Calculated properties

| Compound | Symmetry | Case | Theory | Remark | Result | expt. |
|---|---|---|---|---|---|---|
| HfZrC2 | C2/m | - | DFT-PBEsol | - | calculated E_g 0.00 eV | - |
| PdNiSiGe | P2_1 | 2:2 superlattice | DFT-PBEsol | - | volume per atom 13.9 Å^3/atom | - |
| WSTe | - | sheet, two layers, parallel, S over Te | DFT (LDA) | doubtful | ionization potential (IP) 3.38 eV | - |
| Ge2SbBiSe5 | - | 2D slab, bilayer, one layer rotated by 180°, Se directly above Sb | r²SCAN+rVV10 | doubtful | ionization potential (IP) 5.18 eV | - |
| InAlAsSb | Pmm2 | - | BLYP+D3(BJ) | - | volume per atom 28.7 Å^3/atom | - |
| Pb2Sn2S2TeSe | Pc | 2:2 superlattice | optB88-vdW | - | heat of formation -0.54 eV/atom | - |
| TiTaN | Cmmm | - | DFT-PBE | - | calculated E_g 0.00 eV | - |
| AuCu2 | P-3m1 | - | DFT (LDA) | - | electronic density of states near the Fermi level (within about 0.4 eV) 0.296 states/eV per atom | - |
| AlInGa2Sb4 | P-4m2 | 1:1 superlattice | PET-OMat-S (machine-learned potential) | - | Hill-averaged shear modulus G_H 24.08 GPa; VRH Young's modulus 60.62 GPa; second-order elastic constant C11 76.75 GPa; second-order elastic constant C12 16.36 GPa; second-order elastic constant C13 31.50 GPa; second-order elastic constant C33 64.44 GPa | - |
| CsLu2CAs | P4mm | - | DFT-PBEsol | - | cell parameter a 4.605 Å; c 7.466 Å; volumetric mass density 5.977 g/cm^3; mean nearest-neighbor separation 2.649 Å; average distance from Lu to its 2 nearest neighbors 2.371 Å | - |
| K2La2BiSb | Pmm2 | 2:2 superlattice | DFT-PBEsol | - | electronic density of states near the Fermi level (within about 0.4 eV) 0.669 states/eV per atom | - |
| CaMg2Sb2 | P-3m1 | - | DFT-PBE | - | volume per atom 28.7 Å^3/atom | volume 28.51 Å³/atom (diffraction) |
| In2Al2AsPSb2 | Pmm2 | 1 + 1 superlattice | DFT-PBE | - | volumetric mass density 4.564 g/cm^3; mean nearest-neighbor separation 2.584 Å; cell parameter a 4.301 Å; unit-cell parameter b 4.362 Å; c 12.28 Å; average distance from As to its 4 nearest neighbors 2.610 Å | - |
| In2AlGaN4 | P222_1 | 2:2 superlattice | DFT-PBE | - | average distance from Ga to its 4 nearest neighbors 1.977 Å | - |
| BaSrAl8 | P4/nmm | 2:2 superlattice | DFT-PBEsol | - | volumetric mass density 3.267 g/cm^3; mean nearest-neighbor separation 2.812 Å; cell parameter a 4.465 Å; c 22.48 Å; average distance from Ba to its 16 nearest neighbors 3.519 Å; average distance from Sr to its 16 nearest neighbors 3.491 Å | - |
| zinc-blende AlAs | F-43m | - | DFT-PBEsol | - | volume per atom 23.0 Å^3/atom | volume 22.67 Å³/atom (diffraction) |
| A15 Ta3Sb | - | - | PET-OMat-S (machine-learned potential) | - | volume per atom 18.7 Å^3/atom | volume 18.24 Å³/atom (diffraction) |
| MoSeTe | - | 2D slab, bilayer, one layer rotated by 180°, Se directly above Mo | DFT (LDA) | - | interlayer binding energy of the bilayer 0.248 J/m^2 | - |
| Ga2TeSe | - | sheet, two layers, parallel, Te over Se | r²SCAN+rVV10 | doubtful | EA 4.47 eV | - |
| PtTe | - | 2D slab, parallel-stacked bilayer, Te on top of Pt | WC | - | work function φ 4.62 eV | - |
| GeSc2Se2Te2 | - | 2D slab | optB88-vdW | doubtful | ionization potential (IP) 5.50 eV | - |
| Be2YNbSi2 | P-3m1 | - | PET-OMAD-S (machine-learned potential) | - | heat of formation -0.61 eV/atom | - |
| Heusler Co2FeGe | - | - | DFT (LDA) | doubtful | electronic density of states near the Fermi level (within about 0.4 eV) 0.861 states/eV per atom; spin polarisation near the Fermi level -47.88 % | - |
| Na2BiSbS3Te | Cm | 1:1 superlattice | DFT-PBE | - | volume per atom 26.1 Å^3/atom | - |